{"formula": "ε-Fe2N-type tungsten semicarbide(11-20) surface", "case": "10.4-Å-thick slab", "xc": "HSEsol", "remark": "doubtful: it includes the strain energy of another functional's geometry", "surface energy σ [J/m^2]": 3.83}
{"formula": "Na3Cu3P2S8", "sg": "P1", "xc": "PBEsol+D3", "remark": "doubtful: it includes the strain energy of another functional's geometry", "E_form [eV atom⁻¹]": -0.68}
{"formula": "WPd12", "sg": "Im-3", "case": "neutral Pd vacancy, 26-atom cell, W-rich", "xc": "MACE-MPA-0 (machine-learned potential)", "E_f [eV]": 1.26}
{"formula": "MgYAl(10-10) surface", "sg": "P63/mmc", "case": "4.4-Å-thick slab", "xc": "r²SCAN+SOC", "remark": "doubtful: it includes the strain energy of another functional's geometry", "surface energy σ [J/m^2]": 1.40}
{"formula": "Ga3AlPSb3(11-20) surface", "sg": "P3m1", "case": "6.3-Å-thick slab", "xc": "GGA-PBEsol", "conduction band minimum below the vacuum level [eV]": 4.60}
{"formula": "chalcopyrite zinc tin phosphide", "case": "Lu_Sn center, sublattice concentration 1/10", "xc": "HSE", "computed largest spacing between adjacent energy levels near the Fermi level [eV]": 1.785, "computed energy gap between occupied and unoccupied states [eV]": 0.000, "observed": "ZnSnP2 (chalcopyrite, I-42d): band gap = 1.45 eV (300 K, direct, undoped)"}
{"formula": "Cd4SeSTe2", "sg": "Pm", "xc": "Stillinger-Weber (force field)", "aggregate shear-wave velocity V_S [km/s]": 2.107, "Debye temperature from elastic constants [K]": 225.0}
{"formula": "YRh4Ga2Al", "sg": "R-3m", "xc": "r²SCAN", "V/N [A^3/atom]": 15.0}
{"formula": "Y2PdGe(001) surface", "sg": "P21/m", "case": "14.5-Å-thick slab", "xc": "r²SCAN", "electron work function [eV]": 2.44}
{"formula": "MgCd2STe2", "sg": "Cm", "case": "(010) surface, 6.6 Å film", "xc": "PBEsol+D3(BJ)", "ionization energy [eV]": 5.52}
{"formula": "magnesium orthosilicate", "sg": "Cmc21", "case": "Au_Si center, sublattice concentration 1/10", "xc": "HSE", "lattice constant a [Å]": 2.797, "b-axis lattice constant [Å]": 9.441, "lattice parameter c [Å]": 9.394, "⟨d⟩ from the doped site to its 6 NNs [Å]": 2.058, "relative change in volume per atom [%]": 2.503}
{"formula": "Ga2AlBAs4", "sg": "Cm", "case": "(010) surface, 7.7 Å film", "xc": "HSE", "computed E_gap [eV]": 1.41}
{"formula": "Hf4Ir3Cu", "sg": "Pmm2", "case": "neutral Hf vacancy (next to 2 Hf and 7 Ir), 32-atom cell, from the pure elements", "xc": "TM", "remark": "doubtful: it includes the strain energy of another functional's geometry", "E_f [eV]": 4.71}
{"formula": "Sc3Ru2Co", "sg": "Cmmm", "case": "(010) surface, 19.9 Å film", "xc": "GGA-PBEsol", "near-Fermi-level density of states (DOS, window half-width ≈ 0.2 eV) [states/eV per atom]": 0.791}
{"formula": "CaPd4Ga2Al", "sg": "R-3m", "xc": "HSE", "remark": "doubtful", "near-Fermi-level density of states (DOS, window half-width ≈ 0.4 eV) [states/eV per atom]": 0.271}
{"formula": "Y2NiGe3", "sg": "P6/mmm", "case": "Pt_Ni center, sublattice concentration 1/4", "xc": "GGA-PBEsol", "near-Fermi-level density of states (DOS, window half-width ≈ 0.4 eV) [states/eV per atom]": 0.377}
{"formula": "FeCo2Pt5Ni2", "sg": "P2/m", "xc": "HSE", "remark": "doubtful: it includes the strain energy of another functional's geometry", "E_form [eV atom⁻¹]": -0.41}
{"formula": "digallium pentatelluride", "sg": "C2/m", "case": "2D sheet, 2-layer", "xc": "HISS", "computed E_gap [eV]": 1.33, "observed": "Ga2Te5 (I4/m): smallest direct gap = 1.36 eV (film, optical absorption corrected for scattering)"}
{"formula": "Zr2V3W", "sg": "R-3m", "xc": "r²SCAN+D3(BJ)-ATM+SOC", "near-Fermi-level density of states (DOS, window half-width ≈ 0.4 eV) [states/eV per atom]": 1.335}
{"formula": "YPt2In", "case": "(010) thin film, slab thickness of about 9 Å, surface indexed in the ordered cell", "xc": "HSE", "computed E_gap [eV]": 0.00}
{"formula": "CaIrSn3(100) surface", "sg": "I4mm", "case": "7.1-Å-thick slab", "xc": "GGA-PBEsol", "computed E_gap [eV]": 0.00}
{"formula": "Mg4In3Ga", "sg": "P4/mmm", "xc": "HSE12", "computed E_gap [eV]": 0.00}
{"formula": "Ag2GeSSe2", "sg": "Cmc21", "case": "(100) surface, 12.1 Å film", "xc": "HSE", "computed smallest direct gap [eV]": 1.708}
{"formula": "Ag4Zn3", "sg": "I4/mmm", "xc": "r²SCAN", "remark": "doubtful", "near-Fermi-level density of states (DOS, window half-width ≈ 0.4 eV) [states/eV per atom]": 0.277}